* Sr₂HFCl₂ (P4̄m2, tetragonal): SevenNet-l3i5+D3(BJ) (machine-learned potential) shear modulus (Hill average) 22.30 GPa, Young's modulus (Hill average) 57.46 GPa, elastic constant C11 78.94 GPa, elastic constant C12 27.58 GPa, elastic constant C13 33.32 GPa, elastic constant C33 62.26 GPa
* Cu2GeSSe2 (Cmc21): PET-OMat-S (machine-learned potential) lowest optical phonon at the zone centre (negative if imaginary) 48.28 cm⁻¹
* Rh₄Sn₃Pb₅ (P4̄3m, cubic), +2.4% uniaxial strain along [110]: SevenNet-l3i5 (machine-learned potential) lowest optical phonon at the zone centre (negative if imaginary) 28.36 cm⁻¹
* beta-Si₃N₄, at 6 GPa: GGA-PBEsol (remark: without LO-TO splitting) top optical phonon 1069 cm-1; vs measured: Si3N4 (beta, P63/m) at ambient pressure: highest zone-centre phonon 1045 cm⁻¹ (ceramic, 300 K, micro-Raman)
* MgZnCdS₃ (P1, triclinic): MACE-MPA-0 (machine-learned potential) lowest optical phonon at the zone centre (negative if imaginary) 54.53 cm⁻¹
* NaIrS₂ (R3̄m, rhombohedral): GGA-PBEsol volume 17.5 Å³/atom
* K₄ZnSb₂ (R3̄m, rhombohedral), -1% biaxial strain in the (10-10) plane: DD-RSH-CAM calculated smallest direct gap 2.034 eV
* Ge₂Nb₄GaSiSb₄ (I4̄2m, tetragonal): GGA-PBEsol volume 18.5 Å³/atom
* LaZrCo₂Ge₂ (P3̄m1, trigonal): GGA-PBEsol lowest optical phonon at the zone centre (negative if imaginary) 100.5 cm⁻¹
* MoOBr2Cl2 (P1): r²SCAN+rVV10 volume 24.4 Å³/atom
* HfZr₂C (Cmmm, orthorhombic): MACE-MPA-0 (machine-learned potential) volume 18.4 Å³/atom
* TiRuAl (P-62m): optB86b-vdW density of states within about 0.2 eV of the Fermi level 0.929 states/eV per atom
* ZrVC (Cmmm, orthorhombic): GGA-PBEsol energy of formation -0.55 eV/atom
* Be2SnPbSb4 (I-4): PET-OMAD-S (machine-learned potential) volume 28.0 Å³/atom
* ZrSSe (P3m1, trigonal), +3% biaxial strain in the (0001) plane: rev-vdW-DF2 energy relative to the unstrained cell 17.67 meV/atom, mean in-plane stress, positive in tension 3.803 GPa
* TiMo₃ (Immm, orthorhombic): HSE12s density of states within about 0.4 eV of the Fermi level 0.688 states/eV per atom